First-principles data

gaseous NiBr(NH2)⁺, doublet, cation of: amidobromonickel
functional: ωB97X-D3(BJ)
remark: a ground state's spin is unsure
Ni–Br separation: 2.165 Å
Ni–N separation: 1.929 Å
Br–Ni–N interatomic angle: 170 deg

decomposition of adsorbed BHN(C(CH3)(NCH(CH3)2))(CH(CH3)2) to adsorbed N,N'-diisopropylacetamidinate and adsorbed BH on Cu(111), iPr-amd: N,N'-diisopropylacetamidinate
functional: rev-vdW-DF2
remark: this method missed its lab check
activation energy (Ea) relative to the adsorbed reactant state: 1.35 eV

decomposition of surface-bound SiHF3 to surface-bound SiHF2 and fluorine adatom on Ir(211)
functional: harmonic transition-state theory on optB88-vdW//rev-vdW-DF2
remark: the same calculation in rev-vdW-DF2 missed its lab check on barriers; it probably has a faster way to split; DFT didn't follow the whole path
log10 of the forward rate constant in s⁻¹ at 200 °C: 3.3
log10 of the forward rate constant in s⁻¹ at 300 °C: 4.8
log10 of the forward rate constant in s⁻¹ at 400 °C: 5.9
300 °C reverse rate constant per site at unit coverages, log10(k/s⁻¹): 5.1
log10 of the reactive uptake coefficient per gas-surface collision at T = 300 °C: -7.5

reaction GeCl4(NH3)(g) → GeCl3(NH3)(g) + Cl(g)
functional: PBE0-D3(BJ)//ωB97X-D3(BJ)
remark: not checked against measurements
bond dissociation energy D_0: 3.29 eV

one Na atom on free-standing monolayer 1H-WSe2 with O in place of one Se of the upper face, where it lands from above
functional: r²SCAN+rVV10
remark: the spin state depends on the k-mesh
Na magnetic moment (Hirshfeld): 0.00 μB
total spin magnetic moment: 1 μB

non-crystalline HfF4, reaction Hf(OCH3)* + 3 F* → Hf vacancy + HfF3(OCH3)(g) at a top Hf atom (originally bonded to 6 F), 1.39 nm² cell
functional: HSE06-D3(BJ)//r²SCAN+rVV10
remark: not checked against measurements; one site of one small amorphous model
desorption energy of the etching product: 3.07 eV

gaseous Ga(allyl)3, name: tris(allyl)gallium
functional: ωB97M-V//ωB97X-D3(BJ)
energy of the relaxed cation relative to the cation at the neutral geometry: -0.76 eV

mixed OH- and H-terminated Si(100)-(2×1), one of each on every dimer, OH all on one side of the dimer row, reaction O-H* + O-Si(SiCl3)Cl2* → (O)2Si(SiCl3)Cl* + HCl (later ligand exchange; following O-H* + Si2Cl6 → O-Si(SiCl3)Cl2* + HCl; the grafted Si is bonded to one O of the surface; SiCl3 = trichlorosilyl), 1.18 nm² cell
functional: RPBE//r²SCAN+rVV10
remark: not checked against measurements
reaction energy including product desorption, at the best site found: 0.25 eV

a-SiO_x with x = 1.5 (simulation cell: Si44O66), reaction Si-O + H2O → Si-OH + H-O of one molecule with one Si-O bond, at one 1.6 Å bond picked as typical, with the attacked Si bonded to 4 O, and the leaving O to 2 Si at an angle of 156° to the bond
functional: transition-state theory on r²SCAN+rVV10
remark: not checked against measurements; the glass is a bond-switching model; the attacked bond doesn't fully break; a higher saddle may lie on the way; no tunnelling or back reaction
pre-exponential factor including the ZPE term at 25 °C (log10 of the value in s⁻¹): 14.8
log10 of the first-order rate constant in s⁻¹ at 400 °C for a molecule adjacent to the bond: 4.1
decadic logarithm of the rate in s⁻¹, normalised per bond, with the dissolved molecules in equilibrium with 1 bar of gas at 400 °C: -5.0
pre-exponential factor including the ZPE term at 400 °C (log10 of the value in s⁻¹): 13.8
log10 of the first-order rate constant in s⁻¹ at 900 °C for a molecule adjacent to the bond: 8.0
decadic logarithm of the rate in s⁻¹, normalised per bond, with the dissolved molecules in equilibrium with 1 bar of gas at 900 °C: -0.7

[Ni(C2H3O3)(H2O)4]⁺(aq), octahedral, triplet, ligand bound by 1 alcohol OH and 1 carboxyl O, protonated at coordinated alcohol O; ligand, in any protonation state: glycolate
functional: B3LYP-D4/C-PCM with 12 explicit outer waters
average Ni–O(carboxyl) bond length: 2.048 Å
mean bond length from Ni to the ligand's alcohol OH: 2.078 Å
⟨r(Ni–OH2)⟩: 2.103 Å
no. of H-bonds donated to outer H₂O: 8
number of hydrogen bonds donated to the solute by outer-shell water molecules: 5

P21/c monoclinic phase of HfO2 with N dopants at 3.12% of anion sites and charge-neutralizing O vacancies at 1.56% of sites, clamped to the polar phase's (001) plane at +2% biaxial strain, in its own lowest orientation, Hf32O61N2 cell
functional: PBEsol
remark: not checked against measurements
pseudocubic lattice parameter, shortest axis: 5.120 Å
length of the middle pseudocubic axis: 5.121 Å
length of the longest pseudocubic cell edge: 5.329 Å

hydroxylated (-111) surface of monoclinic HfO2 with 2.3 terminal OH/nm² and 2.3 bridging OH/nm², band of the umbrella of CH3 bonded to O (3 modes per cell) at the reacting site after the step O-H* + Hf(OMe)4 → O-Hf(OMe)3* + MeOH, 1.3 nm² cell
functional: r²SCAN+rVV10
remark: not checked against measurements; the product may have lower forms
IR intensity per cell with the field normal to the surface: 2.5 km/mol

the reaction cyclo[CCCCHCHCH]* → CCHCHCHCC* on Ru(10-15)
functional: harmonic transition-state theory on r²SCAN+rVV10//rev-vdW-DF2
remark: the same calculation in rev-vdW-DF2 missed its lab check on barriers; no saddle, as the path falls straight to the products
log10 of the forward rate constant in s⁻¹ at 200 °C: 7.5
log10 of the forward rate constant in s⁻¹ at 300 °C: 8.4
log10 of the forward rate constant in s⁻¹ at 400 °C: 9.1
log10 of the reverse rate constant in s⁻¹ at 300 °C: -1.7

N on O's site in amorphous InGaZnO4 (cooled at 270 K/ps), at an O site originally bonded to Ga at 1.89 Å, Zn at 2.04 Å, Zn at 2.04 Å, Zn at 2.10 Å
functional: r2SCAN
remark: a learned potential made the glass; not checked against measurements, and a related check on crystals missed; one site in one model; may include the glass's own relaxation
E(+/-) - E_VBM: 0.89 eV

MoF5 adsorbed on B-precovered Mo(110) with 23.2 B atoms per nm², 1.12 nm² cell
functional: optB88-vdW//rev-vdW-DF2
remark: the same calculation in rev-vdW-DF2 missed its lab check on clean surfaces; a ligand has nearly left the adsorbed molecule
adsorption energy E_ads (negative = bound): -2.15 eV

hydrogenated amorphous SiCN with 39 atomic percent hydrogen (simulated as Si36N22C28H54), reaction Si-H + CH3OH → Si-OCH3 + H2 of one molecule with one Si-H bond, at one 1.5 Å bond picked for a low transition state, with the attacked Si bonded to 2 H, 1 N and 1 C, and the leaving H to 1 Si
functional: PBE0-D3(BJ) on r²SCAN+rVV10 geometries
remark: not checked against measurements; the glass is a bond-switching model
energy of the pre-reaction complex relative to the gas-phase molecule and the bare glass: -0.58 eV

oxygen atom at a regular site near the amorphous HfO2/amorphous InGaZnO4 interface, 1.8 Å into the amorphous HfO2 from interface 1, total charge +1, reaction: O-H → H on another O, sought towards the channel's middle
functional: HSE06 + transition-state theory with a kT/h prefactor
remark: one path at one site in one model; not checked against measurements
log10 kr (s⁻¹, ZPE-corrected, T = 125 °C): 8.1
log10 kr (s⁻¹, ZPE-corrected, T = 400 °C): 10.3

amorphous SiO2 with 4.1 OH per 100 Å² of surface, reaction O-H* + HfCp2Cl2 → O-Hf(C5H5)2Cl* + HCl (HfCp2Cl2 = dichlorobis(cyclopentadienyl)hafnium) at a full inhibitor layer of (dimethylamino)trimethylsilane (bound by SiMe3(NMe2) + H* → SiC3H9* + C2H7N; 2.8 per nm²), less one molecule per cell,, 1.45 nm² cell
functional: optB88-vdW//r²SCAN+rVV10
remark: not checked against measurements; one patch of a glass that a learned potential made; the slab has a lower form
apparent barrier (transition state vs. separated reactants): 0.42 eV
transition-state energy relative to the adsorbed state: 1.54 eV
change in transition-state energy due to the inhibitor (inhibited − uninhibited, most favorable site on each): 0.96 eV
reaction energy to the adsorbed products, relative to the separated reactants: 0.33 eV
reaction energy including product desorption, relative to the separated reactants: 0.74 eV

gas-phase dissociative electron attachment e⁻ + Ge(OEt)4 → Ge(OEt)3⁻ + OEt
functional: ωB97M-V//ωB97X-D3(BJ)
remark: not checked against measurements; a structure keeps a stray imaginary mode
Eth (thermochemical, 0 K): 1.18 eV

ligand redistribution TiBr4(g) + Al(C2H5)3(g) → Ti(C2H5)Br3(g) + Al(C2H5)2Br(g)
functional: ωB97M-V//ωB97X-D3(BJ)
remark: not checked against measurements
298 K enthalpy of the transition structure for elementary step 2 of 2 on the singlet PES relative to infinitely separated reactants: -30.0 kJ mol⁻¹

gas-phase reaction YHCl2 → YCl2 + H
functional: ωB97M(2)//PBE0-D3(BJ)
remark: not checked against measurements
DH_298 (bond dissociation enthalpy): 288.1 kJ mol⁻¹

amorphous WO3 slab with a surface OH density of 4.1 per nm², modeling the native oxide on tungsten, MoCl5 adsorbed on a full inhibitor layer of butylphosphonic acid (bound by BuPO3H2 + OH* → PC4H10O3* + H2O; 1.4 per nm²), less one molecule per cell,, 1.46 nm² cell
functional: optB88-vdW//r²SCAN+rVV10
remark: not checked against measurements; one patch of a glass that a learned potential made
adsorption energy for molecular (undissociated) adsorption, negative if favorable: -1.02 eV

amorphous In-Ga-Zn oxide (In:Ga:Zn = 1:3:6), Zn atom (neighbours O at 1.98, 2.00 and 2.05 Å; H at 1.62 Å; nearest metal Zn at 3.00 Å; 1.62 Å from the defect) at an O vacancy holding one H (charge -1; as H on metal; the missing O was bonded to 1 Ga and 2 Zn; nearest metals Ga at 1.5 Å, Zn at 1.7 Å, Zn at 1.8 Å, Zn at 2.7 Å and Ga at 3.3 Å)
functional: r²SCAN ΔSCF
remark: not checked against measurements; a learned potential made the glass; metals trap two of the electrons, and in HSE06 such forms are almost never as stable as charge +1; without the cell's charged background, about 0.2 eV higher per unit of positive charge
Zn 2p core-level binding energy shift relative to the Zn average in the defect-free film: -0.04 eV

an O vacancy in amorphous In-Zn oxide (In:Zn = 1:5)
functional: HISS
remark: a learned potential made the glass; not checked against measurements; only 5 of 24 sites gave a value; in r2SCAN it would probably ionise first at most sites; a larger cell would probably lower r2SCAN's barrier at most sites
site-to-site spread (SD) of the lowest single-jump vacancy barrier, q = 0: 0.70 eV

non-crystalline Si3N4 with 4.3 surface NH2 and 4.3 surface NH per square nanometer, reaction [CHO2]* + Mo(CO)6 → [CHO2]Mo(CO)5* + CO at a full inhibitor layer of HCOOH (bound by HCOOH + NH2* → CHO2* + NH3; 4.3 per nm²), 1.16 nm² cell, gas at 10 Pa
functional: transition-state theory on r²SCAN+rVV10
remark: not checked against measurements; an unconfirmed saddle; its edge-sharing tetrahedra may be unusually reactive; one patch of a glass that a learned potential made; the separated products may be too high; the slab has a lower form; with estimated vibrations
log10 of the net rate per site in s⁻¹ at 150 °C, ignoring competing reactions: -9.7
log10 of the net rate per site in s⁻¹ at 250 °C, ignoring competing reactions: -7.8
log10 of the net rate per site in s⁻¹ at 350 °C, ignoring competing reactions: -6.4

the product complex of the gas-phase reaction MoOF4 + SiCl(OSiH3)3 → MoOClF3 + SiF(OSiH3)3, singlet; second reactant: a molecular model of a chloride; surface modeled: silica
functional: PW6B95-D3(BJ)//ωB97X-D3(BJ)
remark: not checked against measurements
H − H(separated reactants) at 298 K: -89.3 kJ mol⁻¹

Au (Fm-3m, #225), Nb_Au at the 60° 1/2⟨110⟩ dislocation, Burgers vector 1/2⟨110⟩, line along ⟨110⟩, glide plane (111), one defect per 8.7 Å of line
functional: PBEsol
distance between Nb and its closest neighboring atom in the bulk: 2.85 Å
Löwdin atomic charge on Nb (bulk): -0.12 e

gas-phase dissociative electron attachment e⁻ + GaMe2(OCH2CF3) → GaMe2⁻ + OCH2CF3
functional: PBE0-D3(BJ)//ωB97X-D3(BJ)
remark: not checked against measurements
Eth (thermochemical, 0 K): 3.21 eV

beta1-PdZn
functional: RPBE
lattice parameter a: 2.938 Å
c: 3.450 Å
measured: a = 2.899, c = 3.346 Å (diffraction)

Cu2O(100) with 5.6 bridging OH per nm² (a model of copper's native oxide), reaction O-H* + Zr(NMe2)4 → O-Zr(NMe2)3* + HNMe2 (Zr(NMe2)4 = tetrakis(dimethylamido)zirconium), 1.43 nm² cell, gas at 10 Pa
functional: transition-state theory on HSE06-D3(BJ)//r²SCAN+rVV10
remark: r2SCAN+rVV10 missed its lab check on sticking probabilities; a higher saddle may lie on the way; an upper limit; no saddle was found
log10 γ (γ = reaction probability per collision) at 250 °C: 0.0

gas-phase fragmentation of N2O⁺ to O⁺ and neutral N2, parent molecule: nitrous oxide
functional: ωB97M-V//ωB97X-D3(BJ)
remark: not checked against measurements
dissociation energy (T = 0 K): 2.70 eV

amorphous oxide with a metal composition of In:Ga:Zn = 1:1:4, Zn atom (bonded to 4 O; to 5 O without the defect; 3.51 Å from the defect) at an O vacancy (charge +2; the missing O was bonded to 1 Ga and 3 Zn; nearest metals Zn at 1.8 Å, Zn at 2.3 Å, Zn at 2.3 Å, Ga at 2.3 Å and Ga at 3.2 Å)
functional: r2SCAN
remark: such values missed their lab check; a learned potential made the glass; includes a lasting rearrangement of the glass
C_Q (e²qQ/h) of ⁶⁷Zn: -10.2 MHz
electric-field-gradient (EFG) asymmetry η: 0.11